Task: estimate the r²SCAN result for TiNbMo in I4mm.
Answer: cell volume per atom 16.7 Å³ per atom

Task: estimate the r²SCAN result for SrCuGe in I4₁md.
Answer: cell volume per atom 22.9 Å³ per atom

Task: estimate the r²SCAN result for Ga2CrNpO8 in Cmmm.
Answer: cell volume per atom 10.8 Å³ per atom

Q: What does r2SCAN+rVV10 give for C16H24N6O10 in P-1?
A: The cell volume per atom is 8.4 Å³ per atom.

Q: What does r²SCAN give for Nb₂Ni₉Zn in P4/mmm?
A: The cell volume per atom is 11.7 Å³ per atom.

Task: estimate the r²SCAN result for Na₃InV₂O₈ in C2/m.
Answer: cell volume per atom 13.2 Å³ per atom

Q: What does r2SCAN+rVV10 give for Cd₂(C₄O₄)(OH)₂ in Pbca?
A: The cell volume per atom is 11.2 Å³ per atom.
In experiments on Cd2(C4O4)(OH)2 (Pbca), the volume is 11.34 Å³/atom (291 K, diffraction).

Q: What does r²SCAN give for HfCoRhGa in F-43m?
A: The cell volume per atom is 14.6 Å³ per atom.

Task: estimate the r²SCAN result for V3W3B8 in Pmm2.
Answer: cell volume per atom 9.1 Å³ per atom

Task: estimate the r²SCAN result for La2(HPO3)3·2H2O in P-1.
Answer: cell volume per atom 11.6 Å³ per atom

Q: What does r²SCAN give for Mo₂CrPd₈ in C2/m?
A: The cell volume per atom is 14.9 Å³ per atom.

Task: estimate the r²SCAN result for MgPtNpO₆ in P-31c.
Answer: cell volume per atom 11.9 Å³ per atom